{"compound": "VAg3", "space_group": "#221", "system": "-0.5% strain applied along the [111] axis", "method": "PBEsol", "electronic density of states near the Fermi level (within about 0.2 eV) [states/eV per atom]": 0.710, "average Fermi velocity [10⁵ m/s]": 3.339, "spin polarization ratio near the Fermi energy [%]": 39.37, "largest local magnetic moment (spin contribution) [μ_B]": 2.982}
{"compound": "La3RuAl2O9", "space_group": "#123", "method": "PBE", "calculated bandgap energy [eV]": 0.00}
{"compound": "HfSi4C5", "space_group": "I-4m2", "method": "PBEsol", "remark": "doubtful: the cell is unstable against strain in DFT", "C11 [GPa]": 429.8, "C12 [GPa]": 36.82, "C13 [GPa]": 133.9, "C33 [GPa]": 346.9, "C44 [GPa]": -51.23}
{"compound": "In3Au", "space_group": "#225", "method": "PET-OMat-S (machine-learned potential)", "E_form [eV atom⁻¹]": -0.01}
{"compound": "Cu7AuIn4", "space_group": "P2/m", "method": "r2SCAN+rVV10", "electronic density of states near the Fermi level (within about 0.4 eV) [states/eV per atom]": 0.223}
{"compound": "Zr2VRu3Si3", "space_group": "#38", "system": "ε = +4.5% along [001], all other strain components zero", "method": "PBEsol", "net magnetization [Bohr magnetons per atom]": 0.14}
{"compound": "LiPt7", "space_group": "#225", "method": "PBEsol", "electronic density of states near the Fermi level (within about 0.2 eV) [states/eV per atom]": 1.059}
{"compound": "IrAl3", "space_group": "#25", "method": "r2SCAN+rVV10", "V/N [Å³ per atom]": 14.3}
{"compound": "Sb2SeTe2", "system": "sheet", "method": "PBE", "remark": "doubtful", "electron affinity χ [eV]": 4.76}
{"compound": "A15 Nb3Ga", "method": "PBEsol", "crystal density [g/cc]": 8.633, "mean nearest-neighbor separation [Å]": 2.634, "lattice parameter along the a axis [Å]": 5.118, "⟨dNN⟩ (Ga site, 12-fold coordination) [Å]": 2.861, "experiment": "a = 5.171 Å (experimental column of Table I)"}
{"compound": "Cd3S2Se", "space_group": "#156", "system": "biaxial ε∥ = -3%, (0001) plane", "method": "PBE", "lattice parameter along the a axis [Å]": 4.128, "lattice parameter c [Å]": 10.71, "crystal density [g/cc]": 5.049, "mean nearest-neighbor separation [Å]": 2.564, "minimum first-shell distance around S [Å]": 2.548, "longest S–X distance (X = first-shell neighbor) [Å]": 2.558}
{"compound": "BaSrTiPbO6", "space_group": "F-43m", "method": "PBEsol", "E_form [eV atom⁻¹]": -2.48}
{"compound": "rutile HfO2", "space_group": "P42/mnm", "method": "GW (G₀W₀@PBEsol)", "calculated smallest valence-to-conduction band gap at the same k-point [eV]": 5.605, "experiment": "HfO2 (monoclinic, P21/c): smallest direct gap = 5.61 eV (powder, 300 K, diffuse reflectance)"}
{"compound": "SnCuS2", "space_group": "#99", "method": "rev-vdW-DF2", "crystal density [g/cc]": 5.072, "mean nearest-neighbor separation [Å]": 2.448, "lattice parameter along the a axis [Å]": 4.660, "lattice parameter c [Å]": 3.714, "⟨dNN⟩ (Cu site, 4-fold coordination) [Å]": 2.334}
{"compound": "MoPt", "space_group": "#164", "method": "WC", "remark": "doubtful: it includes the strain energy of another functional's geometry", "E_form [eV atom⁻¹]": 0.07}
{"compound": "YScIn2N4", "space_group": "#166", "system": "-3% strain applied along the [11-20] axis", "method": "PBEsol", "remark": "without LO-TO splitting", "highest Γ-point phonon frequency [cm^-1]": 595}
{"compound": "MgHg3Ge2Se8", "space_group": "#5", "system": "+1.6% biaxial strain in (001), no Poisson relaxation", "method": "AM05", "calculated bandgap energy [eV]": 0.44}
{"compound": "AuIn", "space_group": "#156", "system": "biaxial ε∥ = -1%, (0001) plane", "method": "PW91", "electronic density of states near the Fermi level (within about 0.4 eV) [states/eV per atom]": 0.339}
{"compound": "Pb2AsVO6", "space_group": "#123", "method": "PET-OMat-S (machine-learned potential)", "shear modulus (VRH average) [GPa]": 73.46, "E_Hill [GPa]": 190.2, "C11 [GPa]": 247.4, "C12 [GPa]": 133.6, "C13 [GPa]": 103.5, "C33 [GPa]": 222.2}
{"compound": "BaIrAgIn2", "space_group": "#107", "system": "+1% strain applied along the [110] axis", "method": "r²SCAN", "mean transverse strain ε_trans [%]": -0.339}
{"compound": "cubic CaHfO3", "method": "RPBE", "V/N [Å³ per atom]": 14.2}
{"compound": "Hg2ZnN2", "space_group": "I4/mmm", "method": "PET-MAD-S 1.6 (machine-learned potential)", "shear modulus (VRH average) [GPa]": 21.99, "E_Hill [GPa]": 61.04, "C11 [GPa]": 160.8, "C12 [GPa]": 82.52, "C13 [GPa]": 52.54, "C33 [GPa]": 132.5}
{"compound": "Gd2B4O9", "space_group": "#2", "method": "PBE+U", "lattice parameter along the a axis [Å]": 6.265, "unit cell dimension b [Å]": 6.551, "lattice parameter c [Å]": 7.571}
{"compound": "Cd5HgZn2Se8", "space_group": "#156", "system": "ε = +2% along [0001], all other strain components zero", "method": "PBE+D3(BJ)", "calculated bandgap energy [eV]": 0.21}
{"compound": "MnCl2", "space_group": "#12", "system": "biaxial ε∥ = -1.2%, (001) plane", "method": "rVV10", "longest Cl–X distance (X = first-shell neighbor) [Å]": 2.545, "εzz (z normal to the (001) plane) [%]": 0.941}
{"compound": "Mn4O5", "space_group": "#63", "method": "r²SCAN", "remark": "not the ground state; doubtful: it includes the strain energy of another functional's geometry", "E_form [eV atom⁻¹]": -1.98}
{"compound": "GeS2", "space_group": "#137", "method": "r2SCAN+D3(BJ)", "V/N [Å³ per atom]": 22.2, "experiment": "GeS2 (I-42d): volume = 22.88 Å³/atom (diffraction)"}
{"compound": "Ag2AuSn", "space_group": "#216", "method": "PET-MAD-S 1.6 (machine-learned potential)", "C11 [GPa]": 68.01, "C12 [GPa]": 88.95, "C44 [GPa]": 27.19}
{"compound": "LaBiLu2O6", "space_group": "#164", "method": "SevenNet-0 (machine-learned potential)", "C44 [GPa]": 56.48}
{"compound": "tetragonal BiOCl", "space_group": "#129", "system": "at 4 GPa", "method": "PBE+D3(BJ)", "lattice parameter along the a axis [Å]": 3.866, "lattice parameter c [Å]": 7.061, "crystal density [g/cc]": 8.198, "mean nearest-neighbor separation [Å]": 2.546, "minimum first-shell distance around O [Å]": 2.310, "longest O–X distance (X = first-shell neighbor) [Å]": 2.310, "experiment": "BiOCl (bismoclite, P4/nmm) at ambient pressure: a = 3.887, c = 7.354 Å; BiOCl (tetragonal, P4/nmm) at ambient pressure: density = 7.72 g/cm³ (298 K)"}
{"compound": "Hf2WSiC4", "space_group": "#156", "system": "at 4 GPa", "method": "r²SCAN", "lattice parameter along the a axis [Å]": 3.351, "lattice parameter c [Å]": 11.05, "crystal density [g/cc]": 9.536, "mean nearest-neighbor separation [Å]": 1.990, "minimum first-shell distance around Si [Å]": 1.892, "longest Si–X distance (X = first-shell neighbor) [Å]": 1.996}
{"compound": "Pb2ZrTiO6", "space_group": "#25", "method": "r2SCAN+rVV10", "lowest zone-centre optic mode frequency (negative when imaginary) [cm^-1]": 11.78}